DFT results

Calculations on WC-type NbN with DFT-LDA yield an atomic volume of 10.7 Å3/atom. Experiment gives NbN (P-6m2) a volume of 10.44 Å³/atom (diffraction).

Calculations on AlBN2 (No. 156) (+1% isotropic strain within the (0001) plane) with DFT (PBEsol) yield an atomic volume of 8.4 Å3/atom.

Calculations on Mg2Pb3S5 (R-3m) (+1% uniaxial strain along [1-100]) with r2SCAN+rVV10 yield an atomic volume of 22.7 Å3/atom.

With DFT (PBEsol), we obtain for TiFeCoSi (No. 216) (+0.75% isotropic strain within the (001) plane) an atomic volume of 11.4 Å3/atom.

Calculations on MgZn3S2Se2 (No. 160) with r2SCAN+rVV10 yield an atomic volume of 21.7 Å3/atom.

Calculations on AlInGa2As3Sb (No. 38) (+1.5% isotropic strain within the (001) plane) with HISS+SOC yield an atomic volume of 25.7 Å3/atom.

Calculations on NbSe2 (No. 166) with HSE06+D3(BJ) yield an atomic volume of 20.5 Å3/atom. As measured, NbSe2 (P-6m2) has a volume of 21.56 Å³/atom (diffraction).

Calculations on AlSb (No. 194) (-2% isotropic strain within the (0001) plane) with DFT-LDA yield an atomic volume of 22.4 Å3/atom. In the lab, unstrained AlSb (F-43m) shows a volume of 28.86 Å³/atom (diffraction).